Calculated properties

rhombohedral Ti2Co3Cu in R-3m, rhombohedral; SevenNet-l3i5 (machine-learned potential); G_VRH: 55.52 GPa; E_VRH: 151.5 GPa; C11: 282.3 GPa; C12: 146.5 GPa; C13: 139.1 GPa; C33: 266.8 GPa
rhombohedral CsAcTeSe in R3m, rhombohedral, uniaxial strain ∥ [11-20]: +1%; MACE-MPA-0 (machine-learned potential); atomic volume: 43.9 Å³/atom
monoclinic ordered CuGaS0.5Te1.5 in C2, monoclinic, under +5.4% shear between [100] and [010]; PET-OMat-S+D3(BJ) (machine-learned potential); elastic strain energy: 8.226 meV atom⁻¹; shear stress: 2.007 GPa
cubic CsInH4 in F-43m, cubic; HSE06; atomic volume: 23.7 Å³/atom
V4SiTe8 in F-43m; optPBE-vdW; atomic volume: 25.8 Å³/atom
Sb3Se2 in R-3m, -3.6% biaxial strain in the (0001) plane; PBEsol; atomic volume: 26.1 Å³/atom
tetragonal TiNi2Ga in P4/mmm, tetragonal; LDA; atomic volume: 12.2 Å³/atom [experiment: TiNi2Ga (Fm-3m): volume = 12.71 Å³/atom (diffraction)]
monoclinic BiSbSeTe2 in P2/m, monoclinic, uniaxial strain ∥ [010]: +0.75%; r2SCAN+rVV10; atomic volume: 32.1 Å³/atom
orthorhombic AgTlTe in Pnma, orthorhombic; r²SCAN; lowest Γ-point phonon frequency excluding acoustic modes (imaginary reported as negative): 21.60 cm⁻¹
tetragonal Ca4AsPO in I4mm, tetragonal; HSE06; theoretical direct gap E_g,dir: 2.256 eV; hole effective mass (harmonic mean over directions): 0.388 m_e
cubic MgHf3N4 in Pm-3m, cubic; HSE06 (remark: doubtful: it includes the strain energy of another functional's geometry); E_f: -1.68 eV per atom
LaFe2C2 in I4/mmm, +3% biaxial strain in the (001) plane; r²SCAN (remark: without LO-TO splitting); top zone-centre optical mode: 581 cm⁻¹
orthorhombic Pt5Pd in Cmmm, orthorhombic; MACE-MPA-0 (machine-learned potential); compression modulus: 235 GPa
orthorhombic As2S5 in Fdd2, orthorhombic; PET-MAD-S 1.6 (machine-learned potential) (remark: without LO-TO splitting); top zone-centre optical mode: 487 cm⁻¹
Ba2HFI2 in P-4m2, +1.6% uniaxial strain along [110]; r²SCAN; lowest Γ-point phonon frequency excluding acoustic modes (imaginary reported as negative): 63.29 cm⁻¹; mean clamped-ion dielectric constant: 3.816; static refractive index n(0) averaged over directions: 1.954
tetragonal K2Bi2O2SSe in P4mm, tetragonal; r2SCAN+D3(BJ); conduction-band effective mass: 0.26 m_e
3R-MoS2, uniaxial strain ∥ [0001]: +1%; r2SCAN+D3(BJ); lattice parameter a: 3.170 Å; c-axis lattice parameter: 18.58 Å; density: 4.930 g/cm3; average nearest-neighbour interatomic distance: 2.401 Å; smallest first-neighbour distance of molybdenum: 2.401 Å; distance from Mo to its farthest first-shell neighbor: 2.401 Å [experiment: unstrained MoS2 (3R, R3m): density = 5.0098 g/cm³ (single crystal); unstrained MoS2 (rhombohedral, R3m): a = 3.16, c = 18.45 Å]
hexagonal ZrMoC2 in P6_3/mmc, hexagonal; SG4; atomic volume: 11.2 Å³/atom
orthorhombic GaAlBP3 in Imm2, orthorhombic; PBEsol+D3(BJ)-ATM; theoretical direct gap E_g,dir: 0.642 eV
cubic Laves phase NdIr2; HSE06; theoretical VBM–CBM gap: 0.00 eV
monoclinic RbTlIn2Cl4 in P2/m, monoclinic, (010) biaxial strain, ε = +1.2%; r²SCAN; lattice parameter a: 7.998 Å; lattice parameter b: 4.511 Å; c-axis lattice parameter: 8.003 Å; density: 4.035 g/cm3; average nearest-neighbour interatomic distance: 3.218 Å; smallest first-neighbour distance of indium: 3.201 Å
hexagonal ordered ScTe0.5S0.5 in P6_3/mmc, hexagonal, ε_biax = -3.6% in the (0001) plane, all other strains zero; HSE06; average DOS within approximately ±0.2 eV of the Fermi level: 0.193 states/eV per atom; elastic strain energy: 35.73 meV atom⁻¹; avg. in-plane stress (+ = tension): -8.289 GPa
monoclinic ordered Nb2CSe0.5S0.5Te in Cm, monoclinic; LDA (remark: doubtful: it includes the strain energy of another functional's geometry); ΔH_mix relative to Nb2CSTe (P3m1) and Nb2CSeTe (P3m1): 0.505 meV atom⁻¹
rhombohedral La2CoSn in R3m, rhombohedral, (11-20) biaxial strain, ε = +1.6%; HSE06; lowest Γ-point phonon frequency excluding acoustic modes (imaginary reported as negative): 98.52 cm⁻¹
rhombohedral SrTaN2 in R-3m, rhombohedral; PET-OMat-S (machine-learned potential); E_f: -1.09 eV per atom
Mo2TiTe6 in C2/m; r2SCAN+rVV10; average nearest-neighbor distance at the 6-coordinate Mo site: 2.771 Å
trigonal SrBiPO6 in P312, trigonal; PBEsol (remark: without LO-TO splitting); top zone-centre optical mode: 698 cm⁻¹
tetragonal Ag2CdSiS4 in I-42m, tetragonal; r2SCAN+SOC; hole effective mass (harmonic mean over directions): 0.978 m_e
trigonal Hf2WS3Te3 in P3m1, trigonal; rVV10; compression modulus: 35 GPa
kesterite CuAgZnSnS4; r²SCAN; lattice parameter a: 5.504 Å; c-axis lattice parameter: 11.26 Å; density: 4.713 g/cm3; average nearest-neighbour interatomic distance: 2.349 Å
trigonal Hf2S in P-3m1, trigonal; r²SCAN; density: 11.16 g/cm3; average nearest-neighbour interatomic distance: 2.589 Å; lattice parameter a: 3.430 Å; c-axis lattice parameter: 5.684 Å; average nearest-neighbor distance at the 3-coordinate Hf site: 2.589 Å [experiment: Hf2S (P63/mmc): density = 11 g/cm³ (x-ray)]
Tl2CdF4 in I4/mmm; EV93; conduction-band effective mass: 0.59 m_e